Computed values

crystal & symmetry & case & functional & remark & volume [Å³/atom] & measured \\
\hline
tetragonal MgHfZrPd & P4mm & - & DFT (r2SCAN) & - & 19.9 & - \\
Cu & Fm-3m & - & CHGNet 0.3.0 (machine-learned potential) & - & 11.8 & volume 11.81 Å³/atom (diffraction) \\
rhombohedral CrPtS$_2$ & R$\bar{3}$m & - & DFT (r2SCAN) & doubtful: it relaxed to a cell whose proportions differ from the given one's by over 8% & 17.5 & - \\
trigonal In$_6$N$_5$P & P31m & - & DFT (r2SCAN) & - & 17.0 & - \\
orthorhombic Sc$_9$Hf$_2$Zr & Immm & - & hybrid DFT (HSE06) & - & 24.4 & - \\
hexagonal LaInAl & P6$_3$/mmc & - & PET-OMat-S (machine-learned potential) & - & 26.3 & - \\
hexagonal LaCuSb & P$\bar{6}$m2 & - & PET-MAD-S 1.6 (machine-learned potential) & - & 24.7 & - \\
MgP4 & P21/c & at 2.5 GPa & PET-MAD-S 1.6 (machine-learned potential) & - & 19.1 & MgP4 (P21/c) at ambient pressure: volume 19.46 Å³/atom (diffraction) \\
monoclinic CuCN$_2$ (copper carbodiimide) & P2$_1$/c & - & r2SCAN+rVV10 & - & 10.0 & CuCN2 (Cmcm): volume 10.86 Å³/atom (diffraction) \\
orthorhombic BeCd$_4$Se$_3$Te$_2$ & Imm2 & 2 GPa & DFT (r2SCAN) & - & 27.6 & - \\
Li2InGaSe4 & I-4 & at 4.5 GPa & SevenNet-0+D3(BJ) (machine-learned potential) & - & 22.0 & - \\
rhombohedral Lu$_2$AsBi & R$\bar{3}$m & (0001) biaxial strain, ε = -1.2% & HISS & - & 25.9 & - \\
pyrochlore scandium disilicate & - & 8 GPa & hybrid DFT (HSE06) & - & 8.8 & Sc2Si2O7 (C2/m) at ambient pressure: volume 11.47 Å³/atom (diffraction) \\
Al2CO & R-3m & +2.25% biaxial strain in the (10-10) plane & DFT (PBEsol) & - & 10.3 & - \\
rhombohedral MgLuCu$_3$Ag & R3m & - & HSE12s & - & 16.9 & - \\
rhombohedral NaSnAs & R3m & - & rMS-RPBEl & doubtful: the cell isn't fully relaxed & 28.4 & - \\
trigonal HgAs$_2$O$_6$ & P$\bar{3}$1m & - & DFT (PBEsol) & - & 11.6 & volume 11.28 Å³/atom (293 K, diffraction) \\
rhombohedral Sn$_4$GeS$_5$ & R$\bar{3}$m & - & MACE-MPA-0 (machine-learned potential) & - & 24.1 & - \\
Mg4Al & I4/m & - & DFT (LDA) & - & 20.4 & - \\
rhombohedral InGa$_3$As$_2$Sb$_2$ & R3m & - & DFT (LDA) & - & 26.4 & - \\
tetragonal YMnRuSi$_2$ & I$\bar{4}$m2 & - & r2SCAN+rVV10 & - & 16.2 & - \\
L21 TiRu$_2$Ge & - & - & DFT (PBEsol) & - & 13.6 & - \\
orthorhombic Cs$_4$Au$_3$Ag & Pmm2 & - & MACE-MPA-0 (machine-learned potential) & - & 43.7 & - \\
orthorhombic PrNi$_2$SiGe & Cmcm & - & DFT (PBEsol) & not the ground state & 15.6 & - \\